Rb$_2$AgF$_5$ (space group P4/mmm, no. 123) (uniaxial strain ∥ [100]: -0.5%) was studied in DFT (r2SCAN), where its lattice parameter c equals 4.358 Å, its ρ$_{calc}$ equals 3.996 g/cm^3, its nearest-neighbor distance averaged over all atoms equals 2.271 Å, its minimum first-shell coordination distance d$_{min}$ of Rb equals 2.977 Å, its longest Rb–X distance (X = first-shell neighbor) equals 3.038 Å and its average strain perpendicular to the loading direction equals 0.073 %.

Within r2SCAN+D3(BJ), BaAs$_2$Cl$_8$ (space group C2/m, no. 12) (remark: doubtful) is found to have a lattice parameter c of 7.366 Å.

La3Mg4Tb (space group P4/mmm) was studied in DFT-PBEsol (remark: doubtful: the k-mesh, or the interpolation on it, may be too coarse), where its lattice parameter c equals 15.54 Å.

Within DFT (r2SCAN), KMn$_4$As$_3$ (space group P4/mmm, no. 123) (remark: doubtful) is found to have a lattice parameter c of 9.909 Å.

Ca$_2$NiAu$_3$Ga$_4$ (space group P$\bar{4}$m2, no. 115) (biaxially strained by +2.4% in the (100) plane) was studied in DFT (r2SCAN), where its lattice parameter c equals 11.10 Å, its ρ$_{calc}$ equals 8.525 g/cm^3, its nearest-neighbor distance averaged over all atoms equals 2.684 Å, its minimum first-shell coordination distance d$_{min}$ of Ga equals 2.479 Å, its longest Ga–X distance (X = first-shell neighbor) equals 2.669 Å and its lattice strain perpendicular to the (100) planes equals -2.674 %.

ordered MgSn$_{0.5}$Si$_{0.5}$As$_2$ (space group I$\bar{4}$, no. 82) (biaxially strained by -2% in the (100) plane) was studied in hybrid DFT (HSE06), where its lattice parameter c equals 11.11 Å, its ρ$_{calc}$ equals 4.131 g/cm^3, its nearest-neighbor distance averaged over all atoms equals 2.439 Å, its minimum first-shell coordination distance d$_{min}$ of Mg equals 2.583 Å, its longest Mg–X distance (X = first-shell neighbor) equals 2.625 Å and its lattice strain perpendicular to the (100) planes equals 2.047 %.

Within DFT (r2SCAN), ordered In$_{0.5}$Ga$_{0.5}$Sb (space group P4/mmm, no. 123) (uniaxial strain ∥ [110]: +1%) (remark: doubtful: the k-mesh, or the interpolation on it, may be too coarse) is found to have a lattice parameter c of 5.948 Å, a nearest-neighbor distance averaged over all atoms of 2.954 Å, a minimum first-shell coordination distance d$_{min}$ of Sb of 2.954 Å and an average strain perpendicular to the loading direction of -0.183 %.

Within DFT (r2SCAN), Ba$_2$PtO$_2$F$_2$ (space group I4/mmm, no. 139) (remark: doubtful) is found to have a lattice parameter c of 14.15 Å.

LaLuV$_2$O$_8$ (space group I$\bar{4}$m2, no. 119) (biaxially strained by -2.4% in the (100) plane) was studied in DFT (r2SCAN), where its lattice parameter c equals 6.236 Å, its ρ$_{calc}$ equals 5.567 g/cm^3, its nearest-neighbor distance averaged over all atoms equals 1.802 Å, its minimum first-shell coordination distance d$_{min}$ of La equals 2.327 Å, its longest La–X distance (X = first-shell neighbor) equals 2.517 Å and its lattice strain perpendicular to the (100) planes equals 1.372 %.

As measured, unstrained MoNi4 (β, tetragonal, I4/m) has a = 5.683, c = 3.592 Å. Within DFT (r2SCAN), D1a MoNi$_4$ (uniaxial strain ∥ [110]: +1.5%) is found to have a lattice parameter c of 3.494 Å, a ρ$_{calc}$ of 9.636 g/cm^3, a nearest-neighbor distance averaged over all atoms of 2.496 Å, a minimum first-shell coordination distance d$_{min}$ of Mo of 2.508 Å, a longest Mo–X distance (X = first-shell neighbor) of 2.567 Å and an average strain perpendicular to the loading direction of -0.508 %.

Measurements on unstrained Ta2Al (Nb2Al type, P42/mnm) find a = 9.828, c = 5.232 Å. Measurements on unstrained Ta2Al (P42/mnm) find a density of 12.774 g/cm³ (X-ray). Within DFT (r2SCAN), σ-Ta$_2$Al (uniaxial strain ∥ [100]: -0.5%) is found to have a lattice parameter c of 5.202 Å, a ρ$_{calc}$ of 12.70 g/cm^3, a nearest-neighbor distance averaged over all atoms of 2.652 Å, a minimum first-shell coordination distance d$_{min}$ of Al of 2.669 Å, a longest Al–X distance (X = first-shell neighbor) of 3.068 Å and an average strain perpendicular to the loading direction of 0.122 %.

Within DFT-PBEsol, ordered GaAs$_{0.5}$Sb$_{0.5}$ (space group R3m, no. 160) (biaxially strained by +1% in the (10$\bar{1}$0) plane) is found to have a lattice parameter c of 41.24 Å, a ρ$_{calc}$ of 5.377 g/cm^3, a nearest-neighbor distance averaged over all atoms of 2.525 Å, a minimum first-shell coordination distance d$_{min}$ of Ga of 2.463 Å, a longest Ga–X distance (X = first-shell neighbor) of 2.670 Å and a lattice strain perpendicular to the (10$\bar{1}$0) planes of -0.641 %.

Within DFT (r2SCAN), Ir$_8$Ni (space group I4/mmm, no. 139) (uniaxial strain ∥ [100]: -0.75%) is found to have a lattice parameter c of 3.827 Å, a ρ$_{calc}$ of 21.31 g/cm^3, a nearest-neighbor distance averaged over all atoms of 2.672 Å, a minimum first-shell coordination distance d$_{min}$ of Ni of 2.668 Å, a longest Ni–X distance (X = first-shell neighbor) of 2.701 Å and an average strain perpendicular to the loading direction of 0.187 %.

Within r2SCAN+rVV10, F (space group I4/mmm, no. 139) (remark: doubtful) is found to have a lattice parameter c of 5.371 Å.

Within DFT-PBEsol, Li$_2$CdSiS$_2$Se$_2$ (space group Fmm2, no. 42) (remark: doubtful) is found to have a lattice parameter c of 11.20 Å.

Within DFT (r2SCAN), ordered SnS$_{0.25}$Se$_{0.5}$Te$_{0.25}$ (space group R3m, no. 160) (remark: doubtful) is found to have a lattice parameter c of 43.13 Å.

Ir$_4$AuSn$_5$ (space group P4/mmm, no. 123) was studied in DFT-PBEsol (remark: doubtful), where its lattice parameter c equals 16.86 Å.

When unstrained BaTiO3 (tetragonal perovskite, P4mm) is measured, a = 3.992, c = 4.032 Å. tetragonal BaTiO$_3$ (uniaxial strain ∥ [110]: -2.4%) was studied in DFT-PBEsol (remark: doubtful), where its lattice parameter c equals 4.097 Å and its longest Ti–X distance (X = first-shell neighbor) equals 2.258 Å.

Sc$_4$BSb$_2$ (space group I4/mmm, no. 139) (biaxially strained by -3% in the (100) plane) was studied in DFT (r2SCAN), where its lattice parameter c equals 14.39 Å, its ρ$_{calc}$ equals 4.923 g/cm^3, its nearest-neighbor distance averaged over all atoms equals 2.432 Å, its minimum first-shell coordination distance d$_{min}$ of B equals 2.211 Å, its longest B–X distance (X = first-shell neighbor) equals 2.301 Å and its lattice strain perpendicular to the (100) planes equals 0.966 %.

As measured, C4H3F2N (Pbca) has a = 5.551, b = 11.017, c = 13.597 Å (120 K, diffraction, on the paper's own axes). C$_4$H$_3$F$_2$N (space group Pbca, no. 61) was studied in r2SCAN+D3(BJ) (remark: doubtful), where its lattice parameter c equals 13.33 Å, its minimum first-shell coordination distance d$_{min}$ of F equals 1.342 Å and its longest F–X distance (X = first-shell neighbor) equals 1.345 Å.

Within DFT (r2SCAN), Ba3Ni2O6 (space group I4/mmm) (-0.8% biaxial strain in the (100) plane) is found to have a lattice parameter c of 21.41 Å, a ρ$_{calc}$ of 6.373 g/cm^3, a nearest-neighbor distance averaged over all atoms of 2.148 Å, a minimum first-shell coordination distance d$_{min}$ of Ba of 2.696 Å, a longest Ba–X distance (X = first-shell neighbor) of 2.809 Å and a lattice strain perpendicular to the (100) planes of 0.786 %.

Within DFT (r2SCAN), WPt4 (space group I4/m) (-1.2% biaxial strain in the (110) plane) is found to have a lattice parameter c of 3.859 Å, a ρ$_{calc}$ of 21.18 g/cm^3, a nearest-neighbor distance averaged over all atoms of 2.723 Å, a minimum first-shell coordination distance d$_{min}$ of Pt of 2.720 Å, a longest Pt–X distance (X = first-shell neighbor) of 2.914 Å and a lattice strain perpendicular to the (110) planes of 1.386 %.

Within DFT-PBEsol, ScWFe (space group Imma, no. 74) (remark: doubtful) is found to have a lattice parameter c of 6.936 Å.

Within DFT-PBEsol, Co$_4$NiCu$_3$ (space group R$\bar{3}$m, no. 166) (biaxially strained by -0.5% in the (10$\bar{1}$0) plane) is found to have a lattice parameter c of 12.07 Å, a ρ$_{calc}$ of 9.437 g/cm^3, a nearest-neighbor distance averaged over all atoms of 2.463 Å, a minimum first-shell coordination distance d$_{min}$ of Co of 2.463 Å, a longest Co–X distance (X = first-shell neighbor) of 2.480 Å and a lattice strain perpendicular to the (10$\bar{1}$0) planes of 0.437 %.